Simulation summary

tetragonal Cu2MnHfS4 (I-42m), +1% biaxial strain parallel to (010) by DFT-PBEsol => maximum atom-resolved spin moment 3.957 μ_B, strain energy per atom 1.226 meV per atom, average of the two in-plane principal stresses (tension taken as positive) 1.023 GPa
CsTmS2 (R-3m) by SevenNet-l3i5 (machine-learned potential) => mean atomic volume 28.7 Å³ per atom
Nb2GaC MAX phase (P63/mmc), +0.5% uniaxial strain along [0001] by DFT-PBEsol => mean atomic volume 14.2 Å³ per atom
trigonal NaLiVF6 (P312) by OFR2 => formation enthalpy -2.88 eV/atom
cubic CaSiO3 perovskite, ε_[001] = -3%, uniaxial by WC => hole conductivity effective mass (directional harmonic mean) 0.870 m₀, strain energy per atom 7.934 meV per atom, tension-positive uniaxial stress -9.711 GPa
tetragonal Al7PSb6 (I-4m2), ε_[100] = +1.5%, uniaxial by DFT-PBEsol => mean atomic volume 28.1 Å³ per atom
rock-salt NaF (Fm-3m) by DFT-PBEsol => mean atomic volume 12.4 Å³ per atom [expt.: volume = 12.49 Å³/atom (341 K, diffraction)]
orthorhombic In4NSb3 (I222), 8 GPa by DFT (r2SCAN) (remark: doubtful: the k-mesh, or the interpolation on it, may be too coarse) => electronic DOS in a window of about ±0.2 eV centered on the Fermi energy 0.396 states/eV per atom
tetragonal Sr3In2O6 (I4/mmm), -1.5% biaxial strain parallel to (001) by DFT-PBEsol => mean atomic volume 15.3 Å³ per atom
orthorhombic FeCo (Pnma), constrained to the TiCo lattice by DFT (LDA) => net magnetic moment μ 2.26 μB/atom [expt.: FeCo (Pm-3m): net moment = 2.42 μB/atom (at room temperature, by vibrating sample magnetometry, on an annealed powder)]
tetragonal TiSnN2H2 (P4mm) by DFT (r2SCAN) => mean atomic volume 10.7 Å³ per atom
monoclinic C2H9N4O4As (Cc), constrained to the C2H9N4O4P lattice by r²SCAN+D3(BJ) (remark: doubtful) => hole conductivity effective mass (directional harmonic mean) 4.147 m₀